CdSSeZn (space group P3m1), (0001) in-plane biaxial strain of +2% by HSE06@PBE => calculated bandgap energy 1.47 eV; vs expt.: Cd0.5Zn0.5S0.5Se0.5 (wurtzite, P63mc): band gap 2.43 eV (film, 300 K, optical transmission)
O<sub>4</sub>TiW (space group P-6m2), at the lattice parameters of WMoO<sub>4</sub> by DFT (LDA) => calculated bandgap energy 0.00 eV
magnesium tin nitride (MgSnN<sub>2</sub>) (space group P-6m2) by PBE+D3(BJ) => calculated bandgap energy 0.00 eV; vs expt.: MgSnN2 (alloy, Fm-3m): band gap 2.3 eV
ZrTe (space group P-6m2) by optB86b-vdW => calculated bandgap energy 0.00 eV
HfPtRuSi<sub>2</sub> (space group I-4m2) by RPBE => calculated bandgap energy 0.00 eV
MoSSe, sheet by HSEsol => calculated bandgap energy 2.26 eV
BrGe<sub>2</sub>P, freestanding sheet, uniaxially strained by -1.2% along a shortest lattice vector by HSE06@PBE => calculated bandgap energy 1.70 eV
Zn4VN4 (space group P-43m) by DFT (PBEsol) => calculated bandgap energy 0.00 eV
Zr3CN (space group R-3), -0.8% uniaxial strain along [0001] by DFT (r2SCAN) => calculated bandgap energy 0.00 eV
GaIn<sub>2</sub>P<sub>3</sub> (space group Imm2) by hybrid DFT (HSE06) => calculated bandgap energy 1.74 eV
stannic fluoride (SnF<sub>4</sub>) (space group I4/mmm) by PBE0 => calculated bandgap energy 6.15 eV
B<sub>4</sub>CrMo (space group P-6m2) by TPSS => calculated bandgap energy 0.00 eV
carbon (C), freestanding sheet, uniaxially strained by -3% along a shortest lattice vector by DFT (PBE) => calculated bandgap energy 0.00 eV
WMoTe4 (space group P-6m2), +1% biaxial strain in the (0001) plane by DFT (LDA) => calculated bandgap energy 0.69 eV
In2Ga3Al3N8 (space group Pm), Pm order with 53% unlike pairs by HSE06@PBE => calculated bandgap energy 2.23 eV
Ga2AlAs3 (space group P3m1) by hybrid DFT (HSE06) => calculated bandgap energy 1.34 eV
rock-salt YN (space group Fm-3m), +1.6% uniaxial strain along [110] by DFT (PBEsol) (remark: doubtful: the gap is so narrow that the bands may be crossed or inverted) => calculated bandgap energy 0.04 eV; vs expt.: unstrained YN (Fm-3m): band gap 1.5 eV
CdZnS2 (space group P3m1) by GW (G0W0 from PBEsol) => calculated bandgap energy 2.37 eV
Mg5Sn2O7 (space group C2/m) by DFT (PBEsol) => calculated bandgap energy 1.06 eV
BrINa<sub>6</sub>O<sub>2</sub> (space group P4/mmm), (100) in-plane biaxial strain of +1% by DFT (PBE) => calculated bandgap energy 1.88 eV
Ge<sub>4</sub>NiPdPt<sub>2</sub> (space group Pm), at 6 GPa by DFT (PBE) => calculated bandgap energy 0.00 eV
GeO<sub>4</sub>Si (space group P-42<sub>1</sub>m), (001) in-plane biaxial strain of +1% by HSE06@PBE => calculated bandgap energy 4.84 eV
Ga<sub>7</sub>InSe<sub>8</sub> (space group P3m1), +1.2% shear, axes [1-100] and [0001] by r2SCAN+rVV10 => calculated bandgap energy 1.22 eV
Cu2CdSnTe2S2 (space group Fmm2), +3% biaxial strain in the (001) plane by DFT (PBEsol) => calculated bandgap energy 0.00 eV
F<sub>2</sub>MgN<sub>2</sub>Sc<sub>2</sub> (space group F-43m) by DFT (PBE) => calculated bandgap energy 2.16 eV
HfO2 (space group P42/nmc), +2.25% biaxial strain in the (001) plane by GW (G0W0 from PBE) => calculated bandgap energy 6.01 eV; vs expt.: unstrained HfO2 (phase not stated): band gap 5.5 eV (bulk)
Ge<sub>3</sub>Sn<sub>2</sub> (space group Cm), (001) in-plane biaxial strain of +0.75% by DFT (LDA) => calculated bandgap energy 0.00 eV
wurtzite cadmium(II) selenide (space group P6<sub>3</sub>mc), +3% strain along [11-20], no Poisson relaxation by HSE06@PBE => calculated bandgap energy 1.43 eV; vs expt.: unstrained CdSe (hexagonal, P63mc): band gap 1.75 eV
AuBiIn<sub>2</sub> (space group F-43m), at the lattice parameters of Li<sub>2</sub>AuBi by DFT (PBE) => calculated bandgap energy 0.00 eV
GaO<sub>6</sub>Sc<sub>3</sub> (space group R3), (0001) in-plane biaxial strain of -2% by hybrid DFT (HSE06) => calculated bandgap energy 6.19 eV
Al<sub>2</sub>BInN<sub>4</sub> (space group P3m1) by hybrid DFT (HSE06) => calculated bandgap energy 2.14 eV
Ga<sub>3</sub>N<sub>4</sub>Y (space group P3m1) by PBE0@PBE => calculated bandgap energy 3.41 eV